Formula	Symmetry	Case	expt.	Method	Remark	Result
Co2FeAl	Fm-3m	Cd substituting for Al, 1 in 8	-	DFT-PBEsol	-	average DOS within approximately ±0.4 eV of the Fermi level 0.454 states/eV per atom; spin polarization P close to the Fermi level -0.84 %; largest local spin magnetic moment μ_spin 2.759 Bohr magnetons
Ga2SeTe2	No. 9	(010) surface, thickness t = 14.0 Å	bulk Ga2SeTe2 (defect zincblende with ordered vacancy planes, F-43m): band gap = 1.22 eV (optical transmission and reflectance)	DFT-HSE06	-	calculated E_gap 1.51 eV
SiTe	No. 36	2D sheet, 1 layer thick	-	SCAN+rVV10	-	E_f 0.08 eV/atom
K2NiF4-type Sr2VO4	-	Ru(V) center, site fraction 1/5	-	DFT-PBEsol	-	average DOS within approximately ±0.4 eV of the Fermi level 0.245 states/eV per atom; spin polarization P close to the Fermi level 63.84 %; net μ_spin per cell 2 Bohr magnetons; largest local spin magnetic moment μ_spin 0.464 Bohr magnetons
MgY4Te5	No. 87	(100) surface, thickness t = 9.6 Å	-	DFT (LDA)	-	average DOS within approximately ±0.2 eV of the Fermi level 0.585 states/eV per atom
Hf2NbC3	P-3m1	neutral Nb-on-Hf antisite, 24-atom cell, from the pure elements	-	PET-OMAD-S (machine-learned potential)	-	defect formation enthalpy ΔHf 0.71 eV
Ni3InSnS2	No. 166	-	-	DFT-r2SCAN	-	average DOS within approximately ±0.4 eV of the Fermi level 0.440 states/eV per atom
Ti8Al2CN5	No. 164	-	-	HSEsol	-	average DOS within approximately ±0.4 eV of the Fermi level 0.232 states/eV per atom
HfZr2MoC4	No. 12	-	-	DFT-PBEsol	-	E_f -0.73 eV/atom
Pd2AgCuIn	R3m	(11-20) surface, 7.2 Å film	-	DFT-PBEsol	-	E_surf 1.08 J/m2
ZrRuCoGa	No. 216	-	-	v2-sregTM	-	average DOS within approximately ±0.2 eV of the Fermi level 0.113 states/eV per atom
CoTeMoO6	P21212	sheet, 2 layers	-	r²SCAN+rVV10	not the ground state; doubtful	electron effective mass m* 1.93 m_e
ordered In0.6Ga0.4P0.6Sb0.4	No. 8	-	-	DFT-PBEsol	-	calculated HOMO-LUMO energy gap ΔEHL 0.000 eV
ordered AlP0.25As0.75	No. 6	neutral V(P) center, cell size N_atoms = 32	-	DFT-HSE06	-	average outward displacement of the defect's nearest neighbors -0.205 Å; largest displacement magnitude among host-lattice atoms 0.349 Å
NaBeP	No. 129	(100) surface, thickness t = 5.6 Å	-	WC	-	E_vac − E_VBM 3.79 eV
CrIr2	No. 63	(001) surface, thickness t = 10.6 Å	-	HSE12	-	vacuum work function 5.16 eV